First-principles data

When In4PSb3 (R3m) ((0001) biaxial strain, ε = -3%) is calculated with PET-OMAD-S (machine-learned potential), the V/N is 31 Å³ per atom.
When K3O4F (I4/mmm) is calculated with HSEsol, the minimum optical phonon frequency ω_min at the Γ point (imaginary modes negative) is 55.23 1/cm.
When Y2AgGe (Amm2) is calculated with AM05, the minimum optical phonon frequency ω_min at the Γ point (imaginary modes negative) is 84.06 1/cm.
When CdAgPdBa (R3m) is calculated with DFT-HSE06, the formation energy per atom is -0.5 eV per atom.
When Zn4CdS3Te2 (R3m) is calculated with vdW-DF-C09, the hole effective mass (harmonic mean over directions) is 0.240 m_0.
When V2BC (Amm2) (at the lattice parameters of Ti2BC) is calculated with DFT-HSE06, the minimum optical phonon frequency ω_min at the Γ point (imaginary modes negative) is 185.3 1/cm.
We ran DFT-r2SCAN on Al2In2As3Sb (Amm2) and found that its minimum optical phonon frequency ω_min at the Γ point (imaginary modes negative) is 40.08 1/cm, its orientation-averaged phonon thermal conductivity at 300 K is 17.85 W m⁻¹ K⁻¹ and its direction-averaged lattice contribution to the thermal conductivity at 300 K with every element isotopically pure is 17.94 W m⁻¹ K⁻¹.
When AlCa2Ba (P4/mmm) is calculated with HISS+SOC, the V/N is 39 Å³ per atom.
When Ru2TiSb (P4/mmm) is calculated with DFT-PBEsol, the minimum optical phonon frequency ω_min at the Γ point (imaginary modes negative) is 115.2 1/cm.
When Au3Na2KSb2 (R-3m) is calculated with DFT-r2SCAN (remark: doubtful: the gap is so narrow that the bands may be inverted), the CBM effective mass is 0.16 m_0.
When GaInZnTe2S2 (P1) is calculated with PET-MAD-S 1.6 (machine-learned potential), the V/N is 27 Å³ per atom.
When ferric niobate (Pnc2) is calculated with PBEsol+DMFT (remark: not the ground state), the long-time d-shell moment in the paramagnet (maximum over sites) is 4.695 μ_B and the max. d-shell μ_inst is 4.725 μ_B.
In the lab, Au (Fm-3m) shows a volume of 16.88 Å³/atom (293 K, diffraction). We ran GAM on dhcp gold (P63/mmc starting geometry) and found that its V/N is 19 Å³ per atom.
We ran DFT-PBEsol on ZnBe2Se3 (Cc) ((001) biaxial strain, ε = +3.6%) (remark: without LO-TO splitting) and found that its highest optical phonon frequency at Γ is 513 1/cm.
When SnYLaSe (R3m) is calculated with DFT-PBEsol, the room-temperature resistivity is 63 μΩ·cm.
When NiIr5 (P-6m2) is calculated with PET-OMat-S (machine-learned potential), the single-crystal elastic constant C44 is 76.07 GPa, the Poisson's ratio (Hill) is 0.330, the longitudinal sound velocity vl (polycrystalline) is 4.832 km s⁻¹, the polycrystalline shear wave velocity is 2.434 km s⁻¹ and the θD^el is 336.8 K.